Computed values

With sX-LDA, we obtain for monoclinic BaSeAsPO8 (space group Cm) (remark: doubtful: it includes the strain energy of another functional's geometry) an energy of mixing from BaSeP2O8 and BaSeAs2O8 in the C2/m structure of 1.029 meV/atom.
Calculations on a neutral Zn vacancy in CsAuZnSe2 (space group C2/m) (30-atom cell) with DFT-PBEsol (remark: doubtful: the moment doesn't fit the electron count, so bands are partly filled on this k-mesh) yield a net spin moment of the cell of 1.333 μB and a largest spin moment on one atom of 0.158 μB.
With HISS, we obtain for a substitutional Ni impurity at the Bi site (Ni_Bi) in monoclinic Ba2BiTaO6 (1 in 4) (remark: doubtful: the moment doesn't fit the electron count, so bands are partly filled on this k-mesh) a theoretical widest gap near the Fermi level of 3.735 eV, a theoretical gap between filled and empty levels of 0.000 eV, a net spin moment of the cell of 2 μB and a largest spin moment on one atom of 1.806 μB. Experiment gives Ba2BiTaO6 (R-3) a band gap of 3.2 eV (film, 40 nm, optical absorption).
Calculations on the (010) facet of orthorhombic Mg2CdS2Se (space group Cmc21) (10.7 Å film) with DFT-HSE06 yield a mean distance to the nearest neighbour of 2.437 Å, a distance between the film's outermost nuclei of 8.672 Å and a shortest distance between two atoms of 2.324 Å.
Calculations on the neutral Pb vacancy (V_Pb) in monoclinic PbCdBr2I2 (space group C2/m) (36-atom cell) with HLE16 yield a net spin moment of the cell of 1.996 μB and a largest spin moment on one atom of 0.128 μB.
Calculations on hexagonal Ca6Cu6AsP3Sb2 (space group P-6) with DFT-r2SCAN yield an energy of mixing from Ca3Cu3As2Sb and Ca3Cu3P2Sb in the P-62m structure of 0.479 meV/atom.
With DFT-HSE06, we obtain for a substitutional Si impurity at the O site (Si_O) in pyrite-type SnO2 (space group Pa-3) (6.25% Si) a lattice constant a of 5.222 Å, a mean distance from the doped site to its 3 nearest neighbours of 2.175 Å and a change in volume per atom of 8.126 %.
Calculations on the neutral N vacancy (V_N) (site 2 of 3) in monoclinic AlB3N3As (space group Pm) (32-atom cell) with DFT (LDA) yield a density of states within about 0.4 eV of the Fermi level of 0.100 states/eV per atom.
With DFT-HSE06, we obtain for the (100) facet of tetragonal TiPdAu (space group I4mm) (8.3 Å film) a theoretical band gap of 0.00 eV.
With DFT-r2SCAN, we obtain for the (110) facet of tetragonal Co2Pt (space group I4/mmm) (3.7 Å film) a density of states within about 0.2 eV of the Fermi level of 0.674 states/eV per atom, a spin polarisation near the Fermi level of -58.81 % and a largest spin moment on one atom of 2.118 μB.
With MS-PBEl, we obtain for tetragonal TiPtAl5 (space group P4/mmm) a theoretical band gap of 0.00 eV.
With SOGGA, we obtain for Pt2Au19Cu14 (space group P-1) (middle pair) a density of states within about 0.4 eV of the Fermi level of 0.319 states/eV per atom.
With DFT-HSE06, we obtain for KCdFBr2 (space group P21/m) a density of 3.713 g/cm³, a mean distance to the nearest neighbour of 2.499 Å, a lattice constant a of 7.581 Å, a lattice constant b of 4.136 Å, a lattice constant c of 9.995 Å and a β of the conventional cell of 109.5 °.
With DFT (LDA), we obtain for the (110) facet of tetragonal Zr2PdAl (space group P4/mmm) (10.6 Å film) (remark: doubtful: it includes the strain energy of another functional's geometry) a surface energy of 1.94 J/m2.
Calculations on the (100) facet of tetragonal BaGa3Al (space group I4mm) (9.1 Å film) with DFT-HSE06 yield a density of states within about 0.2 eV of the Fermi level of 0.470 states/eV per atom.
With DFT-r2SCAN, we obtain for the (100) facet of orthorhombic HgP2 (space group Pna21) (4.9 Å film) an ionization potential of 4.99 eV.
Calculations on a neutral Si vacancy (site 2 of 5) in SnSi11 (space group P31m) (36-atom cell) with DFT (LDA) yield a largest spin moment on one atom of 0.000 μB.
Calculations on a substitutional W impurity at the Hf site (W_Hf) in tetragonal perovskite SrHfO3 (1 in 6) with DFT-r2SCAN (remark: doubtful) yield a substitution energy of 5.83 eV.
Calculations on Mg2HfPb (space group P4/mmm) with HISS yield a density of states within about 0.4 eV of the Fermi level of 0.377 states/eV per atom.
With DFT-HSE06, we obtain for a substitutional Ca impurity at the Y site (Ca_Y) (site 2 of 2) in h-YInO3 (1 in 6) a theoretical widest gap near the Fermi level of 3.172 eV, a theoretical gap between filled and empty levels of 0.000 eV, a net spin moment of the cell of 1 μB and a largest spin moment on one atom of 0.104 μB. Experimentally, undoped YInO3 (P63cm) has a band gap of 3.8 eV (powder, diffuse reflectance edge).
With PBEsol+DMFT, we obtain for a substitutional In impurity at the Fe site (In_Fe) (10-fold site) in trigonal Fe2Te (space group P-3m1) (1 in 16) a largest lasting moment of a d shell in the paramagnet of 2.442 μB and a largest instantaneous moment of a d shell of 2.683 μB.
Calculations on Ba2LaCu5S6 (space group C2/m) with HISS yield a theoretical widest gap near the Fermi level of 2.138 eV and a theoretical gap between filled and empty levels of 2.138 eV.
Calculations on the (001) facet of orthorhombic Pt5Cu6Zn (space group Immm) (5.7 Å film) with DFT-r2SCAN yield a density of states within about 0.2 eV of the Fermi level of 0.507 states/eV per atom.
Calculations on ZrSnS4 (space group C2/m) with DSH yield a theoretical widest gap near the Fermi level of 2.051 eV and a theoretical gap between filled and empty levels of 2.051 eV.